Simulation summary

r²SCAN+rVV10 run on SAt2O6 [C2/c] finished: average Bader volume per S atom = 3.5 Å^3, average Bader volume per At atom = 26.1 Å^3, average Bader volume per O atom = 15.7 Å^3
DFT (r2SCAN) run on CaZn2(OH)6·2H2O [No. 14] finished: second-order elastic constant C46 = -3.2 GPa
r²SCAN+rVV10 run on Ba2LaAlSe5 [No. 36] finished: E(VB) − E(VB−1) = 0.00 eV
DFT (r2SCAN) run on Fr2Li2GeO4 [P-1] finished: hole effective mass along a direction 17° from [10−1] = 3.2 m_e, hole effective mass along a direction 17° from [101] = 4.2 m_e, hole mass m_h at 8° off the b-axis = 22 m_e
DFT (r2SCAN) run on Pd2Pt6B [No. 225] finished: average Bader volume per Pd atom = 14.5 Å^3, average Bader volume per Pt atom = 16.2 Å^3, average Bader volume per B atom = 4.6 Å^3
DFT (r2SCAN) run on SrRuO3 [P21/m] finished: ruthenium 4d occupation number per atom = 6.0, band center ε_4d − E_VBM of occupied Ru states = -3.29 eV, oxygen 2p occupation number per atom = 5.0, band center ε_2p − E_VBM of occupied O states = -3.82 eV
DFT (r2SCAN) run on VGaAl2 [No. 139] finished: average net Bader charge per V atom = 0.30 e, average net Bader charge per Ga atom = -0.82 e, average net Bader charge per Al atom = 0.26 e
DFT (r2SCAN) run on Ag3IF3 [No. 12] finished: optical absorption per unit volume of a small spherical particle in water between 400 and 700 nm = 15 μm²/μm³, optical absorption per unit volume of a small spherical particle in water between 700 and 1350 nm = 15 μm²/μm³
r²SCAN+U run on potassium iron(III) sulfate [No. 147] finished: electron band mass = 13.00 m_e
r²SCAN+U run on Sr3Mn2AlO9 [No. 164] finished: enthalpy of formation = -2.68 eV atom⁻¹
DFT (r2SCAN) run on Cu3(PO4)F3 [No. 146] finished: shortest P–O bond length = 1.54 angstrom, shortest Cu–F bond length = 1.85 angstrom
r²SCAN+rVV10 run on C18H12AuS12 [P-1] finished: V/N = 12.6 Å^3/atom; vs experimental value: volume 13.08 Å³/atom (300 K, diffraction)